Computed values

Calculations on GeSiO4 in #164 with DFT-PBE yield a density of 2.376 g/cm³.
Calculations on In4PAs2Sb in #156 (ordering with P3m1 symmetry, 30% of pairs unlike) with DFT (r2SCAN) yield a density of 5.377 g/cm³, a mean distance to the nearest neighbour of 2.641 Å, a lattice constant a of 4.352 Å and a lattice constant c of 28.69 Å.
Calculations on Mg3SSeTe in #156 with PW91 yield a calculated band gap of 1.48 eV.
With PBE0@PBE, we obtain for a free-standing 2D crystal of GaS (gallium(II) sulfide) (in-plane uniaxial ε = +1.5%, ⊥ shortest lattice translation) an electron affinity of 3.33 eV.
Calculations on VTiTe4 in #10 with rVV10 yield a density of states within about 0.2 eV of the Fermi level of 0.584 states/eV per atom, a spin polarisation near the Fermi level of 54.71 % and a largest spin moment on one atom of 1.375 μB.
Calculations on InGaP2 in #156 with DFT-PBE yield a formation energy of -0.28 eV/atom.
With DFT (r2SCAN), we obtain for TiTaWN3 in #6 (pressure: 1.5 GPa) a lattice constant a of 5.738 Å, a lattice constant b of 2.888 Å, a lattice constant c of 7.536 Å, a density of 12.37 g/cm³, a mean distance to the nearest neighbour of 2.159 Å and a shortest distance from Ti to its first shell of neighbours of 2.153 Å.
Calculations on Ba3SrNb2O9 in #164 (+1.5% (0001) biaxial strain) with PET-MAD-S 1.6 (machine-learned potential) yield an energy relative to the unstrained cell of 3.797 meV/atom and a mean in-plane stress, positive in tension of 2.579 GPa.
With DFT-PBE, we obtain for Ge4SSe2Te in #8 a hole mass (harmonic mean over directions) of 0.397 m_e.
Calculations on rocksalt thallium bromide with PBE+SOC yield a volume of 38.5 Å³/atom. Measurements on TlBr (Pm-3m) find a volume of 31.52 Å³/atom (diffraction).
With DFT-PBE, we obtain for Na3SbSeS3 in #160 (-0.75% (0001) biaxial strain) a calculated band gap of 1.65 eV.
With MACE-MPA-0+D3(BJ) (machine-learned potential), we obtain for HfZr3O8 in #38 a volume of 11.4 Å³/atom.
Calculations on Hf2S3Se in P3m1 with PBE+rVV10L yield a calculated smallest direct gap of 1.359 eV.
Calculations on Ga2PCl in P-6m2 with rev-vdW-DF2 yield a volume of 28.7 Å³/atom.
With DFT (LDA), we obtain for NaLi7O4 in R-3m (remark: doubtful: it includes the strain energy of another functional's geometry) a formation energy of -1.71 eV/atom.
With DFT (r2SCAN), we obtain for Ga5NSb4 in P4/mmm a volume of 22.5 Å³/atom.